DFT results

DFT-LDA run on Sn5Ge4Si (I-4) finished: mean atomic volume = 27 Å³/atom
r2SCAN meta-GGA run on Cu2ZnGeSe4 (I-4) finished: mean atomic volume = 22 Å³/atom [experiment: Cu2ZnGeSe4 (I-42m): volume 21.73 Å³/atom (diffraction)]
HSE06 hybrid DFT run on GaSr₂Si (C2) finished: mean atomic volume = 30 Å³/atom
HSE06 hybrid DFT run on MgLiSeI (R3m) finished: mean atomic volume = 29 Å³/atom
MACE-MPA-0+D3(BJ) (machine-learned potential) run on Al₂Ga₂TeSe₅ (Cm) finished: mean atomic volume = 24 Å³/atom
HISS run on InAl3As2SbP (Pm) finished: mean atomic volume = 25 Å³/atom
r2SCAN meta-GGA run on AlGa₂P₃ (I-4m2) finished: mean atomic volume = 20 Å³/atom
r2SCAN+SOC run on HfZr2Cu (P4/mmm) finished: mean atomic volume = 20 Å³/atom
DFT-LDA run on Al₄InAs₄Sb (I-4m2) finished: mean atomic volume = 24 Å³/atom
HSE06 hybrid DFT run on Cd2Mg3ZnSe6 (P1) finished: mean atomic volume = 27 Å³/atom
DFT (PBEsol) run on CoPS (Pmn2₁), -2% uniaxial strain along [100] finished: mean atomic volume = 13 Å³/atom
PET-OMat-S (machine-learned potential) run on TiTaNb2 (F-43m) finished: mean atomic volume = 18 Å³/atom
r2SCAN meta-GGA run on Cu₃WMg₂ (P4/mmm) finished: mean atomic volume = 14 Å³/atom
AM05 run on ZnO, +1.6% biaxial strain in the (10-10) plane finished: mean atomic volume = 12 Å³/atom [experiment: unstrained ZnO (P63mc): volume 11.80 Å³/atom (diffraction)]
rMS-RPBEl run on ZnNaRb₂F₆ (Fm-3m) finished: mean atomic volume = 17 Å³/atom
r2SCAN meta-GGA run on Na2InGaSe4 (I-4) finished: mean atomic volume = 28 Å³/atom
r2SCAN+D3(BJ) run on LiCd2GaTe4 (I-42m), at 6 GPa finished: mean atomic volume = 28 Å³/atom
HSE06 hybrid DFT run on Cu₄RhNb (F-43m), at 9 GPa finished: mean atomic volume = 12 Å³/atom
DFT (PBEsol) run on NaScCuAgCl6 (R3) finished: mean atomic volume = 23 Å³/atom
SevenNet-0 (machine-learned potential) run on Cd3Hg2SeTe4 (R3m), -1.6% biaxial strain in the (10-10) plane finished: mean atomic volume = 35 Å³/atom
DFT (PBEsol) run on Sc2SbAs (P4/mmm) finished: mean atomic volume = 22 Å³/atom
LAK run on NiFeMn₂ (Pmm2), at 6 GPa finished: mean atomic volume = 10 Å³/atom
GFN1-xTB (tight binding) run on GaIn₂N₃ (P-3m1), -2% biaxial strain in the (0001) plane finished: mean atomic volume = 13 Å³/atom
r2SCAN meta-GGA run on SnZnCu₂S₄ (I-4), -1.5% uniaxial strain along [001] finished: mean atomic volume = 20 Å³/atom [experiment: unstrained SnZnCu2S4 (I-4): volume 20.02 Å³/atom (293 K, diffraction)]
EAM (force field) run on Cu₅Ni (P2/m) finished: mean atomic volume = 12 Å³/atom
HSE06 hybrid DFT run on 9R-RuBaO₃, -3.6% uniaxial strain along [11-20] finished: mean atomic volume = 13 Å³/atom [experiment: unstrained RuBaO3 (R-3m): volume 13.78 Å³/atom (diffraction)]
r2SCAN+rVV10 run on In₂ScLaO₆ (R-3), +0.8% uniaxial strain along [11-20] finished: mean atomic volume = 15 Å³/atom
PET-OMat-S (machine-learned potential) run on RbMoTeO6 (P312) finished: mean atomic volume = 18 Å³/atom
r2SCAN meta-GGA run on L10 PtCo (P4/mmm) finished: mean atomic volume = 13 Å³/atom [experiment: volume 13.34 Å³/atom (diffraction)]
PBEsol+D3(BJ) run on BCl₃ (P6₃/m), at 3 GPa finished: mean atomic volume = 20 Å³/atom [experiment: BCl3 (P63/m) at ambient pressure: volume 26.21 Å³/atom (diffraction)]
DFT-LDA run on alpha-PbO2-type SnO₂ (Pbcn), +1.6% biaxial strain in the (001) plane finished: mean atomic volume = 12 Å³/atom [experiment: unstrained SnO2 (P42/mnm): volume 11.92 Å³/atom (diffraction)]
TPSS run on HfZrMoPt (P4mm) finished: mean atomic volume = 18 Å³/atom